According to r2SCAN, of the electrons alone, at long wavelengths, clinopyroxene ZnSiO3 (C2/c) has a double refraction of 0.050 and a refractive index of 1.747. Experimentally, ZnSiO3 (amorphous) has a refractive index of 1.65 (at 589 nm). According to r2SCANh, of the electrons alone, at long wavelengths, Tl2BaO4 (I4/m) has a double refraction of 0.131 and a refractive index of 1.981. At the r2SCAN, of the electrons alone, at long wavelengths level, Rb2ZrAs2 (P-4m2) shows a double refraction of 0.685 and a refractive index of 2.770. According to r2SCAN, of the electrons alone, at long wavelengths, Ga2Nb4O13 (C2/m) has a double refraction of 0.083 and a refractive index of 2.117. At the r2SCAN, of the electrons alone, at long wavelengths level, LiAl3O4(OH)2 (R3m) shows a double refraction of 0.049 and a refractive index of 1.699. At the HSE06, of the electrons alone, at long wavelengths level, PbTi3O7 (Cm) shows a double refraction of 0.154 and a refractive index of 2.346. At the HSE06, of the electrons alone, at long wavelengths level, Ti2PoO6 (C2) shows a double refraction of 0.059 and a refractive index of 2.346. At the r2SCAN, of the electrons alone, at long wavelengths level, Ba3TiO5 (Amm2) shows a double refraction of 0.024 and a refractive index of 2.113. At the r2SCAN, of the electrons alone, at long wavelengths level, YMg(CN2)N (R3m) shows a double refraction of 0.235 and a refractive index of 2.139. According to r2SCAN, of the electrons alone, at long wavelengths, Ba2NbSbO6 (R3) has a double refraction of 0.138 and a refractive index of 2.158. According to r2SCANh, of the electrons alone, at long wavelengths, La3Ga5O12 (Ia-3d) has a double refraction of 0.000 and a refractive index of 1.954. According to r2SCAN, of the electrons alone, at long wavelengths, Ga4V2O11 (P2_13) has a double refraction of 0.000 and a refractive index of 1.805. At the r2SCANh, of the electrons alone, at long wavelengths level, alpha-CdP2 shows a double refraction of 0.126 and a refractive index of 2.862. In the lab, CdP2 (P43212) shows a refractive index of 3.422 (single crystal, at 632.8 nm, in the basal plane, 293 K). According to r2SCAN, of the electrons alone, at long wavelengths, Bi2In3Sb4S12Cl3 (C2/m) has a double refraction of 0.314 and a refractive index of 3.047. According to r2SCANh, of the electrons alone, at long wavelengths, Sn3W2O9 (C2) has a double refraction of 0.169 and a refractive index of 2.314. According to r2SCAN, of the electrons alone, at long wavelengths, wurtzite BeO (P6_3mc) has a double refraction of 0.016 and a refractive index of 1.717. Experimentally, it has a size of the birefringence of 0.015 (bromellite, at 589 nm) and a refractive index of 1.719 (bromellite (wurtzite type), at 589 nm). At the r2SCAN, of the electrons alone, at long wavelengths level, KBaTiTaO6 (R3m) shows a double refraction of 0.058 and a refractive index of 2.263. At the r2SCAN, of the electrons alone, at long wavelengths level, calcite LuBO3 (R-3c) shows a double refraction of 0.080 and a refractive index of 1.806. At the HSE06, on the structure from r2SCAN, of the electrons alone, at long wavelengths level, LiO3 (Imm2) shows a double refraction of 0.459 and a refractive index of 1.689. According to r2SCAN0, of the electrons alone, at long wavelengths, NaHoF4 (I4_1/a) has a double refraction of 0.019 and a refractive index of 1.440. As measured, NaHoF4 (hexagonal, P-6) has a refractive index of 1.486 (in the basal plane). According to HSE06, of the electrons alone, at long wavelengths, LiSc(OCN)2(OH)2 (Cm) has a double refraction of 0.197 and a refractive index of 1.584. According to r2SCAN, of the electrons alone, at long wavelengths, Si2C5 (Pna2_1) has a double refraction of 0.741 and a refractive index of 3.647. At the HSE06, on the structure from r2SCAN+U, of the electrons alone, at long wavelengths level, CsCr3O8 (Pnma) shows a double refraction of 0.244 and a refractive index of 1.913. According to HSE06, of the electrons alone, at long wavelengths, K2Cd2(SO4)3 (P2_13) has a double refraction of 0.000 and a refractive index of 1.556. According to r2SCAN, of the electrons alone, at long wavelengths, KNaBa2Mg2Ga2Se8 (P-4) has a double refraction of 0.054 and a refractive index of 2.229. At the r2SCAN, of the electrons alone, at long wavelengths level, Na3TaSeS3 (R3c) shows a double refraction of 0.048 and a refractive index of 2.124. According to r2SCAN, of the electrons alone, at long wavelengths, MgMoO4 (C2/m) has a double refraction of 0.043 and a refractive index of 1.560. According to PBE0, of the electrons alone, at long wavelengths, NaScTi2O6 (R3) has a double refraction of 0.175 and a refractive index of 2.080. At the HSE06, on the structure from r2SCAN+U, of the electrons alone, at long wavelengths level, Na3CaFe2(PO4)3 (Cmcm) shows a double refraction of 0.027 and a refractive index of 1.655. At the HSEsol, of the electrons alone, at long wavelengths level, Cs2SnI2Cl4 (I4/mmm) shows a double refraction of 0.099 and a refractive index of 1.790. At the r2SCANh, of the electrons alone, at long wavelengths level, Hg2SnSiP4 (I-4) shows a double refraction of 0.042 and a refractive index of 3.441. At the r2SCAN, of the electrons alone, at long wavelengths level, BeGaAsTe (R3m) shows a double refraction of 0.046 and a refractive index of 3.035.